Within revTPSS, PdAu₃Sn (P3m1) (-2.25% biaxial strain in the (0001) plane) is found to have an electronic DOS in a window of about ±0.2 eV centered on the Fermi energy of 0.430 states/eV per atom.
Within LDA (VWN), TaMoP₂Cl₂ (P6̄m2) (at 1 GPa) is found to have an electronic DOS in a window of about ±0.2 eV centered on the Fermi energy of 0.650 states/eV per atom.
cubic double perovskite Ba₂CaOsO₆ (at 6 GPa) was studied in PBE, where its electronic DOS in a window of about ±0.2 eV centered on the Fermi energy equals 0.476 states/eV per atom, its electron spin polarization in an energy window around E_F equals 78.68 % and its largest local magnetic moment (spin contribution) equals 1.237 Bohr magnetons.
Sr₂CdAlBi₄ (I4̄m2) (-4.5% biaxial strain in the (001) plane) was studied in PBE, where its electronic DOS in a window of about ±0.2 eV centered on the Fermi energy equals 0.364 states/eV per atom, its E(ε) − E(0) equals 32.42 meV per atom and its mean biaxial stress (tension positive) equals -3.457 GPa.
ε-Ti2N (P42/mnm) was studied in PBE, where its electronic DOS in a window of about ±0.2 eV centered on the Fermi energy equals 0.497 states/eV per atom.
Ru₃Ti (Immm) was studied in PBE, where its electronic DOS in a window of about ±0.2 eV centered on the Fermi energy equals 0.989 states/eV per atom, its mean carrier speed at the Fermi energy equals 3.401 10⁵ m/s, its ħω_p (directional average) equals 5.154 eV and its (ρλ)_avg over directions equals 7.908 10⁻¹⁶ Ω m².
Within PBEsol, FeRu (P4/nmm) is found to have an electronic DOS in a window of about ±0.2 eV centered on the Fermi energy of 1.062 states/eV per atom, an electron spin polarization in an energy window around E_F of 1.45 % and a largest local magnetic moment (spin contribution) of 2.250 Bohr magnetons.
GaAlAsP₃ (P3m1) was studied in r²SCAN, where its electronic DOS in a window of about ±0.2 eV centered on the Fermi energy equals 0.170 states/eV per atom.
Within r²SCAN, PdCoSi₂ (Pmn2₁) is found to have an electronic DOS in a window of about ±0.2 eV centered on the Fermi energy of 0.304 states/eV per atom.
Within PBEsol, In₄O₄TeSe (Cmmm) is found to have an electronic DOS in a window of about ±0.2 eV centered on the Fermi energy of 0.217 states/eV per atom.
Within r²SCAN, CsCl-type CuZr is found to have an electronic DOS in a window of about ±0.2 eV centered on the Fermi energy of 1.417 states/eV per atom, a mean carrier speed at the Fermi energy of 2.814 10⁵ m/s and an E − E(Cm) of 52.84 meV per atom.
Within r²SCAN, ThGe₂ (I4₁/amd) (-0.75% biaxial strain in the (001) plane) is found to have an electronic DOS in a window of about ±0.2 eV centered on the Fermi energy of 0.466 states/eV per atom, an E(ε) − E(0) of 0.619 meV per atom and a mean biaxial stress (tension positive) of -0.885 GPa.
Within LAK, Mo (at 1.5 GPa) is found to have an electronic DOS in a window of about ±0.2 eV centered on the Fermi energy of 0.534 states/eV per atom, a mean carrier speed at the Fermi energy of 8.149 10⁵ m/s, a ħω_p (directional average) of 8.133 eV and a (ρλ)_avg over directions of 6.844 10⁻¹⁶ Ω m². In the lab, Mo (Im-3m) shows a product of resistivity and mean free path of 7.7 10⁻¹⁶ Ω m² (film, 295 K, by Fuchs' model, Fuchs-Sondheimer fit of resistivity against thickness). In the lab, Mo (Im-3m) at ambient pressure shows a plasma energy of 7.46 eV (by Drude fit to optical constants).
NiAl2In (P2/m) (-1.2% biaxial strain in the (001) plane) was studied in PBE (remark: doubtful), where its electronic DOS in a window of about ±0.2 eV centered on the Fermi energy equals 0.289 states/eV per atom and its E(ε) − E(0) equals 1.647 meV per atom.
Within PBEsol, CaPd₂Ge₂ (I4/mmm) is found to have an electronic DOS in a window of about ±0.2 eV centered on the Fermi energy of 0.522 states/eV per atom.
LiRuGa2 (Fm-3m) was studied in PBE, where its electronic DOS in a window of about ±0.2 eV centered on the Fermi energy equals 0.427 states/eV per atom, its mean carrier speed at the Fermi energy equals 7.010 10⁵ m/s, its shear modulus (VRH average) equals 43.07 GPa, its VRH-averaged elastic modulus E equals 114.9 GPa, its elastic modulus C11 equals 135.3 GPa and its elastic modulus C12 equals 105.8 GPa.